| Crystal | Symmetry | Case | experiment | Functional | Remark | Result |
|---|---|---|---|---|---|---|
| ScSI | Pmmn, orthorhombic | - | - | HSEsol | - | lattice parameter a 3.869 Å; unit-cell parameter b 5.038 Å; unit cell dimension c 9.192 Å |
| baryte (BaSO4) | - | - | volume = 14.45 Å³/atom (diffraction) | MACE-MPA-0 (a learned potential that was trained on PBE), at its own relaxed structure and not DFT's | - | average volume per atom 15.2 Å³/atom |
| CdI2-type MnI2 | - | - | - | r2SCAN+D3 | D3 may have made this false; in its own antiferromagnetic order | magnetic moment per atom 0.00 μB per atom |
| tetragonal Mn2Sb | P4/nmm | - | ordered moment = 3.9 μB (Cu2Sb type, for Mn, Mn2 site, antiparallel to Mn1) | RPBE | - | Mn spin magnetic moment ms 3.64 μ_B |
| HoPt3 | Pm-3m, cubic | - | a = 4.058 Å (diffraction) | DFT-HSE06 | - | lattice parameter a 4.069 Å |
| zinc-blende CdSe | F-43m, cubic | - | CdSe (F-43m): Young's modulus = 53 GPa (film, on GaSb (211)B substrate, nanoindentation); CdSe (P63mc): shear modulus = 15.3 GPa, Poisson's ratio = 0.37 | vdW-DF-cx | - | effective isotropic shear modulus μ 13.7 GPa; Young's modulus of a randomly oriented polycrystal 37.7 GPa; isotropic Poisson's ratio 0.376; elastic stiffness constant C11 60.8 GPa; elastic stiffness constant C12 45.6 GPa; elastic stiffness constant C13 45.6 GPa |
| NaCl-type BaSe | - | - | formation enthalpy = -1.93 eV/atom (298.15 K) | DFT-r2SCAN | - | E_f -2.39 eV per atom |
| EuF3 | Pnma | - | - | r2SCAN+D3 | - | computed band gap 0.76 eV |
| CsTmCdTe3 | Cmcm, orthorhombic | - | - | DFT-PBEsol | - | E_f -1.05 eV per atom |
| wurtzite GaN | P63mc, hexagonal | - | highest zone-centre phonon = 692 cm⁻¹ (300 K, inelastic x-ray scattering) | PET-MAD, harmonic, on a structure that the potential relaxed and DFT didn't | without LO-TO splitting | maximum zone-center phonon frequency (no LO-TO splitting) 682 cm⁻¹ |
| CsSmGeSe4 | P212121 | - | volume = 31.04 Å³/atom (298 K, diffraction) | vdW-DF-cx | - | average volume per atom 30.6 Å³/atom |
| L10 FePt | P4/mmm, tetragonal | - | volume = 13.70 Å³/atom (diffraction) | DFT-PBEsol | - | average volume per atom 13.3 Å³/atom |
| YGa2 | P6/mmm, hexagonal | - | volume = 21.05 Å³/atom (diffraction) | r2SCANh | - | average volume per atom 20.8 Å³/atom |
| rock-salt CrN | Fm-3m | - | ordered moment = 2.4 μB (for Cr, in the orthorhombic phase below the Néel point, by neutron diffraction) | RPBE | - | Cr spin magnetic moment ms 2.15 μ_B |
| Cr2GaC | P63/mmc, hexagonal | - | - | r2SCAN+rVV10 | - | Cr spin magnetic moment ms 1.81 μ_B |
| NaH3Se2O6 | P21/c, monoclinic | geometry optimized with r2SCAN | optical gap = 4.95 eV (α, single crystal, 293 K, optical absorption edge) | G0W0 from r2SCAN, plus r2SCAN's shift by spin-orbit coupling | - | computed band gap 7.34 eV |
| hexagonal close-packed Tc | - | - | longitudinal speed of sound = 6220 m/s (hcp, polycrystal, 298 K), transverse speed of sound = 3270 m/s (hcp, polycrystal, 298 K), Debye temperature = 411 K (A3) | RPBE | - | longitudinal wave velocity vl 6.41 km s⁻¹; shear wave velocity 3.39 km s⁻¹; Debye temperature (ΘD) 461 K |
| InPS4 | I-4, tetragonal | - | - | DFT-r2SCAN | - | cohesive energy (Ec) 3.43 eV per atom |
| Mo2N | I41/amd | - | - | rVV10 | - | Mo spin magnetic moment ms 0.00 μ_B |
| Ni2VGa | Fm-3m, cubic | - | - | optB86b-vdW | - | E_f -0.29 eV per atom |
| cubic CdTe | - | - | C44 = 20.4 GPa (cubic) | LAK | - | elastic stiffness constant C33 47.5 GPa; elastic stiffness constant C44 17.7 GPa; elastic stiffness constant C66 17.7 GPa |
| rutile TiO2 | - | - | shear modulus = 111 GPa (rutile), Young's modulus = 283 GPa (rutile, ceramic), Poisson's ratio = 0.28 (rutile), C11 = 269 GPa, C12 = 176 GPa (rutile, single crystal, 293 K), C13 = 149 GPa (rutile, single crystal, 293 K) | LAK | - | effective isotropic shear modulus μ 112 GPa; Young's modulus of a randomly oriented polycrystal 289 GPa; isotropic Poisson's ratio 0.289; elastic stiffness constant C11 275 GPa; elastic stiffness constant C12 201 GPa; elastic stiffness constant C13 159 GPa |
| AgAuTe4 | P2/c, monoclinic | - | b = 4.478 Å (X-ray structure refinement, on the paper's own axes) | AM05 | - | lattice parameter a 8.865 Å; unit-cell parameter b 4.417 Å; unit cell dimension c 10.108 Å; β angle 124.17 deg |
| alpha-LiBO2 | - | - | formation enthalpy = -1019.2 kJ/mol (298.15 K) | PET-MAD (a learned potential that was trained on r2SCAN), at its own relaxed structure and not DFT's | - | E_f -2.56 eV per atom |